Calculated properties

Task: estimate the r²SCAN+U result for V3P6O20 (C2221).
Answer: volume 14.1 Å³/atom

Task: estimate the DFT (r2SCAN) result for BaLaCuCmO5 (Cmmm).
Answer: volume 14.8 Å³/atom

Q: What does r²SCAN+rVV10 give for Cs3RbTl2Br6 (C2/m)?
A: The volume is 41.8 Å³/atom.

Q: What does DFT (r2SCAN) give for Ta3Mn8Al (P3m1)?
A: The volume is 13.7 Å³/atom.

Task: estimate the DFT (r2SCAN) result for HfCoC (P-62m).
Answer: volume 11.1 Å³/atom

Q: What does r²SCAN+rVV10 give for β-TeI (C2/m)?
A: The volume is 38.7 Å³/atom.
Measurements on it find a volume of 37.97 Å³/atom (diffraction).

Task: estimate the DFT (r2SCAN) result for In7Sn (Fm-3m).
Answer: volume 26.3 Å³/atom

Q: What does DFT (r2SCAN) give for Y4PdAl3 (P4/mmm)?
A: The volume is 22.9 Å³/atom.

Q: What does DFT (r2SCAN) give for Hf2ZnAl5 (Pbam)?
A: The volume is 16.5 Å³/atom.

Task: estimate the DFT (r2SCAN) result for Si2BAs (I-42d).
Answer: volume 16.2 Å³/atom

Task: estimate the r²SCAN+rVV10 result for TlBa3US6 (R-3c).
Answer: volume 29.1 Å³/atom

Task: estimate the r²SCAN+rVV10 result for C10H13N5O4 (P21).
Answer: volume 8.5 Å³/atom

Q: What does DFT (r2SCAN) give for V6SnP (Pm-3)?
A: The volume is 13.6 Å³/atom.

Q: What does DFT (r2SCAN) give for GeO2 (R32)?
A: The volume is 18.8 Å³/atom.
In the lab, GeO2 (P42/mnm) shows a volume of 9.21 Å³/atom (diffraction).

Task: estimate the r²SCAN+rVV10 result for C4H9N3O2 (P21/c).
Answer: volume 8.5 Å³/atom
Experiment gives it a volume of 8.59 Å³/atom (290 K, diffraction).

Task: estimate the r²SCAN+rVV10 result for NaBi2Cl7 (P-1).
Answer: volume 27.6 Å³/atom

Q: What does DFT (r2SCAN) give for TaRuRhIn (F-43m)?
A: The volume is 16.1 Å³/atom.

Task: estimate the DFT (r2SCAN) result for Au (R-3m).
Answer: volume 17.5 Å³/atom
Experiment gives Au (Fm-3m) a volume of 16.88 Å³/atom (293 K, diffraction).

Task: estimate the r²SCAN+rVV10 result for RbLaHgTe3 (Cmcm).
Answer: volume 37.0 Å³/atom

Q: What does DFT (r2SCAN) give for NiRhCu3 (Cc)?
A: The volume is 11.8 Å³/atom.

Q: What does DFT (r2SCAN) give for Ni8Ge (I4/mmm)?
A: The volume is 10.8 Å³/atom.

Task: estimate the DFT (r2SCAN) result for Y2Ga3Ge (Pmm2).
Answer: volume 20.6 Å³/atom

Task: estimate the DFT (r2SCAN) result for HfZrSn (P4/nmm).
Answer: volume 22.7 Å³/atom

Task: estimate the DFT (r2SCAN) result for Fe7Ge4 (Cmcm).
Answer: volume 12.9 Å³/atom